formula	symmetry	measured	functional	shear modulus [GPa]	Young's modulus [GPa]	Poisson ratio	density [g/cm³]	hydrostatic bulk modulus [GPa]	universal anisotropy index
C2H6O6S2Zn	Cc	-	r²SCAN+rVV10	9.9	25.2	0.27	2.47	18.1	0.90
potassium manganese sulfide (K₂Mn₃S₄)	P2/c	K2Mn3S4 (orthorhombic): density 2.83 g/cm³ (single crystal, X-ray)	r²SCAN	14.8	38.1	0.28	2.92	29.3	0.92
Ta₄MoSe₉S	R3m	-	r²SCAN+rVV10	29.5	73.6	0.25	7.98	37.5	4.7
Be₄Te₃Se	P4̄m2	-	r²SCAN	45.3	110	0.21	4.87	63.4	0.31
double perovskite Ca₂FeSbO₆	-	-	r²SCAN+U	90.5	231	0.27	5.03	170	0.05
rhodium iridium copper germanide (RhIrCuGe)	F4̄3m	-	r²SCAN	81.3	220	0.35	13.6	245	0.19
scheelite ZrGeO₄	-	bulk modulus 238 GPa (high-pressure angle-dispersive powder X-ray diffraction)	r²SCAN	97.6	256	0.31	6.02	225	0.30
bismuth manganese telluride (Bi₆MnTe₁₀)	R3̄m	-	r²SCAN+rVV10	18.5	46.3	0.25	7.49	29.1	1.2